DFT results

When a two-dimensional (2D) nanosheet of TeSe2 (C2/m) (4-layer slab) is calculated with HSE06+D3 (remark: doubtful), the hole mass (harmonic mean over directions) is 0.440 m_e.
We ran PET-OMat-S (machine-learned potential) on a neutral N vacancy in Sr2NiAuN (P4/mmm) (30-atom cell, from the pure elements) and found that its formation energy is 2.63 eV.
We ran r²SCAN on Si3Ge5O16 (P1) and found that its mean distance from Ge to its 4 nearest neighbours is 1.737 Å.
We ran HSE on Ti-site Zr in karrooite (magnesium dititanate) (Cmcm) (sublattice concentration 1/12) and found that its lattice constant a is 3.737 Å, its lattice constant b is 9.757 Å, its lattice constant c is 10.04 Å, its mean distance from the doped site to its 6 nearest neighbours is 2.075 Å and its change in volume per atom is 1.507 %.
When the NbCu2 (10-10) surface (P6/mmm) (film thickness 11.0 Å) is calculated with HSE, the calculated band gap is 0.00 eV.
When the (110) surface of Ti5Ru3 (P4/mmm) (8.6 Å film) is calculated with DFT-LDA, the density of states within about 0.2 eV of the Fermi level is 0.757 states/eV per atom.
When the Nb5Mo (0 1 0) surface (Cmmm) (film thickness 6.8 Å) is calculated with LDA (VWN) (remark: doubtful: it includes the strain energy of another functional's geometry), the surface energy is 2.56 J/m².
When Au8Sn2SiGeSb4 (C2/m) is calculated with HISS (remark: doubtful: the cell and its end members may not have kept one structure), the energy of mixing from Au4SnGeSb2 and Au4SnSiSb2 in the Imma structure is 0.772 meV/atom.
We ran GGA-PBEsol on Ga-site Au in spinel zinc gallium oxide (12.5% Au substitution) (remark: doubtful: the moment doesn't fit the electron count, so bands are partly filled on this k-mesh) and found that its net spin moment of the cell is 1.333 μB and its largest spin moment on one atom is 0.533 μB.
We ran r²SCAN on neutral antisite Se on the Pb sublattice (site 2 of 5) in Mg3Pb5S7Se (Cm) (supercell of 48 atoms) and found that its calculated widest gap near the Fermi level is 0.622 eV and its calculated gap between filled and empty levels is 0.622 eV.
We ran GGA-PBEsol on Sr-site In in orthorhombic strontium zirconium oxide (Pnma) (sublattice concentration 1/8) and found that its substitution energy is 5.20 eV.
When antiperovskite La3AlN (Pm-3m) is calculated with HISS, the density of states within about 0.4 eV of the Fermi level is 0.395 states/eV per atom.
When Na substituting for Ba in cubic BaZrO3 (Pm-3m) (1 in 8) is calculated with r2SCAN+SOC, the substitution energy is 5.23 eV.
We ran r²SCAN on Mn substituting for Co (next to 9 Co and 3 Ir) in IrCo5 (P-62m) (1 in 30) and found that its lattice constant a is 4.404 Å, its lattice constant c is 4.111 Å, its mean distance from the doped site to its 12 nearest neighbours is 2.567 Å and its change in volume per atom is 0.802 %.
When MgCdZr6 (Cmmm) is calculated with LAK, the density of states within about 0.4 eV of the Fermi level is 0.915 states/eV per atom.
We ran r2SCAN+SOC on neutral antisite Zn on the Sn sublattice in BaSrZn2SiSn (P3m1) (24 atoms per supercell, pure elements as reference) (remark: doubtful: it includes the strain energy of another functional's geometry) and found that its formation energy is 1.41 eV.
When a two-dimensional (2D) nanosheet of boron monoselenide (P-3m1) (2-layer slab) is calculated with LDA+SOC, the mean electron effective mass is 0.34 electron masses.
We ran r²SCAN on Mg3Zn8Al (Cm) and found that its density of states within about 0.4 eV of the Fermi level is 0.264 states/eV per atom.
When the (100) surface of Sn2SiGe3 (I-4m2) (4.2 Å film, hydrogen-capped) is calculated with HSE (remark: doubtful: this k-mesh is coarse for a metal), the ionization potential is 5.08 eV.
We ran HSEsol on Sb2S2Se (C2/m) and found that its calculated widest gap near the Fermi level is 1.243 eV and its calculated gap between filled and empty levels is 1.243 eV. When Sb2S2Se (alloy, Pnma) is measured, the band gap is 1.42 eV (film, optical transmission).
When vanadium-site Fe in WTiV2O8 (Cmmm) (sublattice concentration 1/4) is calculated with HSE, the density of states within about 0.4 eV of the Fermi level is 0.001 states/eV per atom, the net spin moment of the cell is 11 μB and the largest spin moment on one atom is 4.167 μB.
When PdPtSn4 (P4/mmm) is calculated with LAK, the density of states within about 0.4 eV of the Fermi level is 0.382 states/eV per atom.
We ran rVV10 on a neutral Te monovacancy (site 1 of 4) in HfZr2VTe8 (P2/m) (supercell of 24 atoms) and found that its density of states within about 0.4 eV of the Fermi level is 0.410 states/eV per atom, its spin polarisation near the Fermi level is 41.82 %, its net spin moment of the cell is 3.986 μB and its largest spin moment on one atom is 1.936 μB.
When the Rb2HgGeSe4 (1 0 0) surface (I-4) (film thickness 11.6 Å) is calculated with DFT-LDA, the electron affinity is 4.14 eV.
When the (001) surface of SrSeO4 (Cmcm) (11.3 Å film) is calculated with r²SCAN, the electron affinity is 2.96 eV.
We ran GGA-PBEsol on Ti2Ni (I4/mcm) and found that its formation energy is -0.29 eV per atom. Measurements on Ti2Ni (Fd-3m) find a formation enthalpy of -83.68 kJ/mol (298 K).
We ran GGA-PBEsol on a neutral Al monovacancy (site 5 of 5) in Ti3Ru8Al5 (I4mm) (32 atoms per supercell, pure elements as reference) and found that its formation energy is 4.51 eV.
We ran GGA-PBEsol on Al-site W (site 2 of 2) in D022 niobium trialuminide (sublattice concentration 1/27) and found that its density of states within about 0.4 eV of the Fermi level is 0.325 states/eV per atom.
We ran HSE on neutral antisite I on the Br sublattice in a sheet of AcFBrI (supercell of 36 atoms) (remark: doubtful) and found that its electron affinity is 2.70 eV.
We ran r2SCAN+SOC on the (110) surface of Heusler TiPd2Al (Fm-3m) (10.9 Å film) and found that its density of states within about 0.2 eV of the Fermi level is 0.695 states/eV per atom.
When a neutral Au monovacancy (site 1 of 3) in CaAu6Zn6 (C2/m) (supercell of 26 atoms) is calculated with HSE12s, the density of states within about 0.4 eV of the Fermi level is 0.273 states/eV per atom.
When Mg3HfAu4 (P4/mmm) is calculated with MS-PBEl (remark: doubtful: it includes the strain energy of another functional's geometry), the formation energy is -0.65 eV per atom.